Computed values

ZnHgMg$_{2}$S$_{4}$ in P3m1, (11$\bar{2}$0)-oriented surface, 6.0 Å thin film; PBEsol; calculated smallest valence-to-conduction band gap at the same k-point: 2.237 eV
ZrSnTe4 in Cmc21; HSE06+D3(BJ); calculated smallest valence-to-conduction band gap at the same k-point: 0.724 eV
orthorhombic Cu$_{2}$BaS$_{2}$, (0 0 1)-oriented surface, 5.1 Å thin film; HSE06; calculated smallest valence-to-conduction band gap at the same k-point: 1.812 eV [experiment: bulk Cu2BaS2 (α, Pnma): band gap = 2.3 eV]
CaRb$_{2}$Cl$_{2}$I$_{2}$ in I4/mmm, (1 0 0)-oriented surface, 5.3 Å thin film; PBEsol; calculated smallest valence-to-conduction band gap at the same k-point: 4.116 eV
NbK$_{3}$O$_{2}$S$_{2}$ in Fmm2, (1 1 0)-oriented surface, 10.3 Å thin film; HSE06; calculated smallest valence-to-conduction band gap at the same k-point: 3.679 eV
trimagnesium dinitride in R$\bar{3}$c, (11$\bar{2}$0)-oriented surface, 8.1 Å thin film; LDA; calculated smallest valence-to-conduction band gap at the same k-point: 0.572 eV [experiment: bulk Mg3N2 (Ia-3): band gap = 2.8 eV]
BaKSb in F$\bar{4}$3m; HISS; calculated smallest valence-to-conduction band gap at the same k-point: 2.069 eV
NiLaSb in P6$_{3}$/mmc, (11$\bar{2}$0)-oriented surface, 4.4 Å thin film; HSE06; calculated smallest valence-to-conduction band gap at the same k-point: 0.727 eV
Ga$_{3}$InN$_{2}$Sb$_{2}$ in R3m, (11$\bar{2}$0)-oriented surface, 5.7 Å thin film; HSE06; calculated smallest valence-to-conduction band gap at the same k-point: 0.846 eV
Hg$_{4}$CdSe$_{2}$Te$_{3}$ in R3m, (11$\bar{2}$0)-oriented surface, 9.0 Å thin film; HSE12s (remark: doubtful: the cells may differ in a second way, such as a distortion that only some of them made, so their differences needn't come from the stated change); calculated smallest valence-to-conduction band gap at the same k-point: 1.449 eV
Sn$_{2}$GeSi$_{2}$ in C2/m, (1 1 0)-oriented surface, hydrogen-terminated film, 8.2 Å thick; HSEsol; calculated smallest valence-to-conduction band gap at the same k-point: 2.028 eV
Zn$_{3}$MgSe$_{3}$Te in R3m, (11$\bar{2}$0)-oriented surface, 8.2 Å thin film; PBEsol; calculated smallest valence-to-conduction band gap at the same k-point: 1.972 eV
Sr$_{5}$Se$_{4}$Te in I4/m, (0 0 1)-oriented surface, 9.4 Å thin film; HSE06; calculated smallest valence-to-conduction band gap at the same k-point: 3.065 eV
Al$_{2}$In$_{2}$BAs$_{5}$ in R3m; HISS; calculated smallest valence-to-conduction band gap at the same k-point: 0.235 eV
Rb2TeBr4I2 in I4/m, (101) surface, 12.7 Å film; GW (G₀W₀@PBEsol); calculated smallest valence-to-conduction band gap at the same k-point: 3.848 eV
BeMgSe$_{2}$ in Cm, (0 1 0)-oriented surface, 5.8 Å thin film; HISS; calculated smallest valence-to-conduction band gap at the same k-point: 3.737 eV